Computed values

Calculations on AuCuSn₂ (P6̄m2, No. 187) (-2% axial strain in the [11̄00] direction) with PET-OMat-S (machine-learned potential) yield a volume of 21 Å³/atom.

With DFT (PBE), we obtain for FeIr6Co (P4/mmm) (remark: not the ground state; doubtful) a volume of 14 Å³/atom.

Measurements on unstrained AgReO4 (I41/a) find a volume of 14.18 Å³/atom (297 K, diffraction). With DFT (PBEsol), we obtain for scheelite-type AgReO₄ (+2.4% isotropic strain within the (100) plane) a volume of 14 Å³/atom.

With DFT (PBE), we obtain for ZrVPt₂Si₂ (Pmn2₁, No. 31) (ferromagnetic (001) sheets with alternating magnetization) a volume of 15 Å³/atom.

In experiments on unstrained CrNiAs (P-62m), the volume is 13.09 Å³/atom (diffraction). Calculations on CrNiAs (P6̄2m, No. 189) (-2.4% isotropic strain within the (0001) plane) with MACE-MPA-0 (machine-learned potential) yield a volume of 13 Å³/atom.

Calculations on AuAgPb3 (C2) (-3% uniaxial strain along [001]) with DFT (r2SCAN) yield a volume of 26 Å³/atom.

Calculations on Ga₂Al₃P₃As₂ (R3m, No. 160) (+1.5% isotropic strain within the (0001) plane) with PET-OMat-S (machine-learned potential) yield a volume of 22 Å³/atom.

With PBE+U, we obtain for Eu2FeAlF9 (P21) a volume of 14 Å³/atom.

With DFT (PBEsol), we obtain for MgCdZn₂S₄ (P3m1, No. 156) (-2% axial strain in the [0001] direction) a volume of 22 Å³/atom.

Experiment gives SrCl2 (Fm-3m) a volume of 28.23 Å³/atom (diffraction). Calculations on fluorite-type SrCl₂ with PET-OMat-S+D3(BJ) (machine-learned potential) yield a volume of 28 Å³/atom.

With SevenNet-l3i5 (machine-learned potential), we obtain for SnZn₂O₃ (Imm2, No. 44) a volume of 15 Å³/atom.

As measured, Mo (Im-3m) has a volume of 15.58 Å³/atom (diffraction). Calculations on Mo (Fm3̄m, No. 225) with EAM (force field) yield a volume of 17 Å³/atom.

Calculations on Pb2SiGeN4 (P3m1) (-1% biaxial strain in the (0001) plane) with r2SCAN+rVV10 yield a volume of 16 Å³/atom.

Experiment gives Pd2Si (P-62m) at ambient pressure a volume of 13.94 Å³/atom (diffraction). Calculations on Pd₂Si (P6₃/mmc, No. 194) (16 GPa) with DFT (PBEsol) yield a volume of 13 Å³/atom.

With DFT (PBE), we obtain for GeSn₇ (P4̄3m, No. 215) a volume of 35 Å³/atom.

Calculations on BaFe₂HfO₆ (P4/mmm, No. 123) with DFT (PBEsol) yield a volume of 10 Å³/atom.

When Ca2Au2Pb (P4/mbm) is measured, the volume is 24.72 Å³/atom (293 K, diffraction). Calculations on Ca₂Au₂Pb (P4/mbm, No. 127) with DFT (PBEsol) yield a volume of 24 Å³/atom.

As measured, unstrained ZrSiO4 (I41/amd) has a volume of 10.86 Å³/atom (diffraction). Calculations on zircon (ZrSiO₄) (-4.5% axial strain in the [110] direction) with DFT (r2SCAN) yield a volume of 11 Å³/atom.

Calculations on IrNiSi₄ (R3̄m, No. 166) with PET-OMat-S (machine-learned potential) yield a volume of 15 Å³/atom.

With DFT (PBEsol), we obtain for CoPd₃Ge₂Si₂ (P4mm, No. 99) a volume of 14 Å³/atom.

In the lab, unstrained GaAs (F-43m) shows a volume of 22.59 Å³/atom (diffraction). With DFT (r2SCAN), we obtain for zinc-blende GaAs (F-43m) (-3% biaxial strain in the (001) plane) a volume of 22 Å³/atom.

Calculations on HfTi₂W₃N₆ (P3m1, No. 156) with DFT (r2SCAN) yield a volume of 10 Å³/atom.

With DFT (PBE), we obtain for ZrNb₅ (P2/m, No. 10) a volume of 19 Å³/atom.

With PET-MAD-S 1.6 (machine-learned potential), we obtain for PdNiSi₂ (Pmn2₁, No. 31) (-3% isotropic strain within the (100) plane) a volume of 13 Å³/atom.

Experiment gives unstrained Ti3Au (Pm-3n) a volume of 16.54 Å³/atom (diffraction). With DFT (PBEsol), we obtain for β-Ti₃Au (-0.8% isotropic strain within the (001) plane) a volume of 16 Å³/atom.

With PET-OMat-S (machine-learned potential), we obtain for Ag₆SiMoO₈ (R3, No. 146) (+2.25% isotropic strain within the (101̄0) plane) a volume of 16 Å³/atom.

Calculations on wurtzite AlP (P63mc) (+2% biaxial strain in the (0001) plane) with GFN1-xTB (tight binding) yield a volume of 22 Å³/atom.

Calculations on Ta₂Mo₂S₅Se₃ (Pm, No. 6) with PBE+D3(BJ) yield a volume of 19 Å³/atom.

Calculations on GeHf5N8 (Pm) with SevenNet-0 (machine-learned potential) yield a volume of 15 Å³/atom.

With DFT (PBEsol), we obtain for Ba₂SrTi₃O₉ (Cmmm, No. 65) (-1.2% axial strain in the [100] direction) a volume of 12 Å³/atom.

With DFT (r2SCAN), we obtain for Mo₆SbS₈ (R3̄, No. 148) a volume of 18 Å³/atom.

Calculations on Sb₃AlAs₄ (Pmm2, No. 25) with DFT (PBE) yield a volume of 25 Å³/atom.